First-principles data

r2SCAN predicts that the (111) surface of Ni2B (space group Cmce) (no spin) has a surface energy of 2.40 J m-2.
r²SCAN+rVV10 predicts that Ca<sub>2</sub>PbF<sub>6</sub> (space group Pnma) has an elongation ratio of the Wulff shape of 1.11, a Wulff shape flatness of 1.11, a Wulff area fraction of the main facet family of 30 %, a surface energy weighted by Wulff facet area fractions of 0.68 J m-2, an energy of formation of a 5 nm nanocrystal of -3.617 eV per atom and a sphericity (Wulff construction) of 0.94.
the study of a defect (r²SCAN, against HSE06's band edges, with one trapped carrier's self-interaction removed) gives a substitutional In impurity at the Ge site in Bi<sub>2</sub>GeO<sub>5</sub> (space group Cmc2<sub>1</sub>) a mid-gap defect formation energy in the most favourable chemical-potential limit of 0.67 eV.
r²SCAN+rVV10 predicts that NaCaSn3GeAs4 (space group R3m) has a volume per atom of 24.7 Å3/atom.
r²SCAN+D4 predicts that TiNbTe<sub>4</sub> (space group Cmcm) has a crystallographic density D<sub>x</sub> of 6.52 g/cm^3, an E<sub>compound</sub> − E<sub>competing</sub> phases of 38 meV/atom and a Fermi-level density of states of 0.40 per eV per atom.
r2SCAN predicts that Ba8Sr8Y8Al5Si3O37N3 (space group P1) has a crystallographic density D<sub>x</sub> of 5.49 g/cm^3, an E<sub>compound</sub> − E<sub>competing</sub> phases of 56 meV/atom and a cohesive energy of 6.17 eV per atom.
r²SCAN+rVV10 gives MgIn2 (space group I41/amd) (no spin) a rigidity modulus of 12.2 GPa and an elastic modulus of 33.7 GPa.
r2SCAN predicts that the (130) surface plane of MgCuAl<sub>2</sub> (space group Cmcm) has a surface energy of 1.09 J m-2.
r2SCAN predicts that NdPaO<sub>4</sub> (space group P4/mmm) has a volume per atom of 13.6 Å3/atom.
r²SCAN+rVV10 predicts that RbDyS<sub>2</sub> (space group R-3m) has a rigidity modulus of 31 GPa and an elastic modulus of 77 GPa.
r2SCAN predicts that Lu2W2O9 (space group Cmc21) has a rigidity modulus of 62 GPa and an elastic modulus of 159 GPa.
DD-RSH-CAM predicts that olivine-type beryllium aluminate has a computed band gap of 10.42 eV. In the lab, it shows a band gap of 9.0 eV (single crystal, 300 K, estimate from VUV reflection and luminescence excitation spectra).